Simulation summary

formula  space group  case  method  remark  result  expt.
CaMgTi₄O₁₀ (calcium magnesium titanium oxide)  Amm2  under uniaxial strain of +0.5% in the [001] direction  BLYP  -  calculated lowest direct band-gap energy E_dir 2.920 eV  -
Ca₂In₃MnS₈ (calcium indium manganese sulfide)  R-3m  -  GGA-PBEsol  -  density of states within about 0.4 eV of the Fermi energy 0.182 states/eV per atom; DOS spin polarization near E_F 64.09 %; maximum local spin moment 3.551 Bohr magnetons  -
V3Pb  Cmcm  -  GGA-PBEsol  -  cell volume per atom 15.6 Å^3/atom  V3Pb (Pm-3n): volume = 15.04 Å³/atom (diffraction)
C5H6IN3O2  P212121  at 0.5 GPa  r²SCAN+D3(BJ)  -  cell length a 6.683 Å; unit-cell parameter b 8.712 Å; c 13.57 Å; calculated density 2.244 g cm⁻³; average nearest-neighbour interatomic distance 1.201 Å; smallest first-neighbour distance of oxygen 1.229 Å  C5H6IN3O2 (P212121): a = 6.702, b = 9.243, c = 13.476 Å (173 K, diffraction, on the paper's own axes)
cesium manganese tribromide  P6₃/mmc  (0001) plane strained biaxially by +2%  GGA-PBEsol  not the ground state  strain perpendicular to the (0001) plane -0.543 %  -
La₃AuN₃ (lanthanum gold nitride)  P4/mmm  -  GGA-PBEsol  -  cell volume per atom 17.9 Å^3/atom  -
rubidium tetrathioarsenate  I-43m  -  PET-MAD-S 1.6 (machine-learned potential)  -  cell volume per atom 31.9 Å^3/atom  -
Ba-Sr-Sn compound BaSrSn₄  P2/m  -  HSE  doubtful: it includes the strain energy of another functional's geometry  formation energy -0.59 eV per atom  -
Fe-Rh compound Fe₃Rh₂  P4/mmm  -  HSE  -  cell volume per atom 13.3 Å^3/atom  -
NaCdVO₄ (sodium cadmium vanadium oxide)  Cmcm  -  PBE+U  -  net spin moment 0.00 Bohr magnetons per atom  -
carbon dioxide  P4₂/mnm  -  LDA  -  wavenumber of the lowest-lying optical phonon at the Brillouin zone centre (negative if imaginary) 126.2 cm⁻¹  -
CdBH₅  C2/c  (001) plane strained biaxially by -0.5%  LDA  -  calculated bandgap 2.02 eV  -